Calculated properties

Crystal & Symmetry & System & Theory & Remark & Result & observed \\
\hline
Ti$_{5}$In$_{4}$Ga & P4/mmm & - & SevenNet-0 (machine-learned potential) & - & C44 40.18 GPa; isotropic Poisson ratio (VRH) 0.408; polycrystalline P-wave velocity 4.312 km/s; v$_{t}$ (polycrystal) 1.702 km/s; Debye temperature from elastic constants 217.4 K & - \\
MgCd2S2Se & Imm2 & (100) surface, 8.3 Å film & HISS & - & calculated direct gap E$_{g}$,dir 3.401 eV & - \\
Y$_{2}$NiZn(1 1 0) surface & P4/mmm & 4.8 Å film & HISS & - & calculated band-gap energy 0.0 eV & - \\
Sr$_{4}$SiGe$_{3}$F$_{4}$ & Pm & - & r2SCAN & doubtful & electron effective mass m* 0.11 m_e & - \\
RbO2F2 & C2/m & - & r2SCAN & doubtful: it includes the strain energy of another functional's geometry & formation energy per atom -1.0 eV/atom & - \\
Mn$_{2}$Pd$_{3}$ & I4/mmm & - & PBEsol & not the ground state & lowest optical phonon frequency at Γ (imaginary shown as negative) 112.8 cm⁻¹ & - \\
Bi$_{4}$S$_{5}$Se(0 1 0) surface & C2/m & 8.1 Å film & PET-OMat-S+D3(BJ) (machine-learned potential) & - & surface energy γ 0.5 J/m² & - \\
CaIn$_{3}$Bi$_{2}$ & C2/c & - & HISS & - & N(E) within ~0.4 eV of E$_{F}$ 0.313 states/eV per atom & - \\
Pd$_{3}$Ag$_{2}$Sn & P2/m & Pd-site Zn (next to 6 Ag, 4 Pd and 2 Sn), 1 in 12 & r2SCAN & - & ΔE$_{sub}$ 0.5 eV & - \\
Ba$_{2}$SrS$_{3}$(0 1 0) surface & Immm & 9.3 Å film & vdW-DF3-opt2 & - & electron affinity (EA) 2.4 eV & - \\
Zn$_{2}$SeTe & P3m1 & - & PBEsol & - & V/N 25 Å³ per atom & - \\
Zr$_{3}$TaSi$_{2}$ & Fmm2 & - & r2SCAN & - & a 5.237 Å; lattice constant b 9.053 Å; cell parameter along the c axis 9.293 Å; ρ 7.701 g cm⁻³; average distance from each atom to its closest neighbor 2.714 Å; minimum nearest-neighbour distance 2.618 Å & - \\
Mn & Fm$\bar{3}$m & - & PBEsol+DMFT & - & largest long-lived d-shell local moment in the paramagnetic state 0.588 μ_B; instantaneous d-shell moment (maximum over sites) 2.115 μ_B & - \\
Ti$_{2}$TaGe$_{6}$ & C222 & - & optB88-vdW & - & N(E) within ~0.4 eV of E$_{F}$ 0.361 states/eV per atom & - \\
GaAl$_{6}$Sb$_{7}$ & R3m & neutral Sb vacancy defect (site 2 of 7), 42-atom cell, from the pure elements & PET-OMat-S (machine-learned potential) & - & formation energy 3.2 eV & - \\
Ba$_{2}$Pt$_{5}$Ga$_{4}$ & Fmmm & Ga-site Cd, 1 in 12 & PBEsol & - & ΔE$_{sub}$ 0.9 eV & - \\
Sn2Se3 & R-3c & - & r2SCAN & - & calculated band-gap energy 0.0 eV & - \\
KLaHfZrO$_{6}$ & Cm & - & r²SCAN-L & - & V/N 19 Å³ per atom & - \\
Tl2ReCl2Br4 & C2/m & (110) surface, 11.5 Å film & optB86b-vdW & not the ground state & magnetic moment per atom 0.3 Bohr magnetons per atom & - \\
Mn4Co4Si3Ge & Pm & - & PET-OMat-S (machine-learned potential) & - & V/N 12 Å³ per atom & - \\
YTaO$_{4}$ & I4$_{1}$/amd & - & MACE-MPA-0 (machine-learned potential) & - & isotropic shear modulus μ (Hill approximation) 32.69 GPa; VRH-averaged elastic modulus E 90.49 GPa; C11 224.9 GPa; C12 76.35 GPa; C13 82.32 GPa; C33 241.7 GPa & YTaO4 (P2/c): Young's modulus 182 GPa (film, nanoindentation) \\
InAu3Sn & Pmmn & - & PET-MAD-S 1.6 (machine-learned potential) & - & formation energy per atom -0.1 eV/atom & - \\
Au$_{4}$InSnSb$_{2}$ & I4/mmm & - & MACE-MPA-0 (machine-learned potential) & - & formation energy per atom -0.1 eV/atom & - \\
Ta5Nb3N12 & Pm & - & HISS & - & calculated band-gap energy 0.0 eV & - \\
InGa$_{3}$TeSe$_{3}$ & Cm & - & r²SCAN+D4 & - & electron effective mass m* 0.15 m_e & - \\
Y$_{3}$RhPd$_{2}$In$_{2}$Sn(0 1 0) surface & Amm2 & 6.6 Å film & HSE12s & doubtful: it includes the strain energy of another functional's geometry & surface energy γ 1.4 J/m² & - \\
Ba$_{3}$BiO & R$\bar{3}$m & Bi-site Sb, 1 in 7 & MACE-MPA-0 (machine-learned potential) & - & ΔE$_{sub}$ -0.1 eV & - \\
Fe$_{4}$Pd$_{4}$Ni & I4/mmm & - & r2SCAN & - & N(E) within ~0.2 eV of E$_{F}$ 0.795 states/eV per atom; spin polarization near the Fermi level -68.46 %; largest single-site spin moment (m$_{max}$) 3.224 μ_B & - \\
cubic CdO$_{2}$ & - & neutral O vacancy defect, 24-atom cell & PBEsol & - & calculated largest energy gap near the Fermi level 0.757 eV; calculated E$_{LUMO}$ − E$_{HOMO}$ 0.757 eV & - \\
NaFeSO$_{4}$F & P$\bar{1}$ & O-site H (site 4 of 4), 1 in 16 & HSE06 & doubtful: it includes the strain energy of another functional's geometry & ΔE$_{sub}$ 4.5 eV & - \\
Y$_{3}$Rh$_{2}$Ag & P4/mmm & - & r2SCAN & - & formation energy per atom -0.7 eV/atom & - \\
Zr$_{6}$PdTe$_{2}$(10$\bar{1}$0) surface & P$\bar{6}$2m & 6.7 Å film & HISS & doubtful: it includes the strain energy of another functional's geometry & surface energy γ 1.5 J/m² & - \\